orthorhombic AuY [Cmcm] by GGA-PBEsol => cell volume per atom 23.1 Å³/atom [measured: AuY (Pm-3m): volume = 22.54 Å³/atom (diffraction)]